First-principles data

Task: estimate the LDA result for Ge9Si (R3m).
Answer: heat of formation 0.01 eV/atom

Q: What does r2SCAN give for Cu2HgSiTe4 (Aem2)?
A: The heat of formation is -0.13 eV/atom.

Q: What does LDA give for Cu2InGaO4 (P-3m1)?
A: The heat of formation is -1.47 eV/atom.

Q: What does MACE-MPA-0+D3(BJ) (machine-learned potential) give for SnCSi2O8 (Imm2)?
A: The heat of formation is -1.92 eV/atom.

Q: What does LAK give for Cr3NiSb4 (P-3m1) (remark: doubtful: it includes the strain energy of another functional's geometry)?
A: The heat of formation is -0.04 eV/atom.

Q: What does WC give for Y2RhZn (P4/mmm)?
A: The heat of formation is -0.60 eV/atom.

Task: estimate the PBEsol result for Hg5S2Se2Te (R3m).
Answer: heat of formation -0.16 eV/atom

Q: What does PBE give for SrCd2Sb2 (P-3m1)?
A: The heat of formation is -0.51 eV/atom.

Task: estimate the r2SCAN+rVV10 result for L12 SnPt3 (Pm-3m).
Answer: heat of formation -0.43 eV/atom
In the lab, it shows a formation enthalpy of -200 kJ/mol, or -0.52 eV per atom (give or take 0.022, at 298 K, by direct calorimetry).

Task: estimate the MS2 result for TiWCo4 (F-43m) (remark: doubtful: it includes the strain energy of another functional's geometry).
Answer: heat of formation -0.13 eV/atom

Q: What does vdW-DF-cx give for WTaS2Se2 (P3m1) (remark: doubtful: it includes the strain energy of another functional's geometry)?
A: The heat of formation is -0.87 eV/atom.

Q: What does PET-MAD-S 1.6 (machine-learned potential) give for Be3AlPBi2 (P-6m2)?
A: The heat of formation is 0.27 eV/atom.

Task: estimate the MACE-MPA-0 (machine-learned potential) result for PdCuIn (P3m1).
Answer: heat of formation -0.22 eV/atom

Q: What does PBE give for MnFePtNi (P4mm) (remark: not the ground state)?
A: The heat of formation is -0.07 eV/atom.

Q: What does PBEsol give for PdNiGe2 (P21/c) (remark: doubtful: it includes the strain energy of another functional's geometry)?
A: The heat of formation is -0.40 eV/atom.

Task: estimate the r2SCAN result for YGaO3 (R-3) (R-3 order with 43% unlike pairs).
Answer: heat of formation -2.79 eV/atom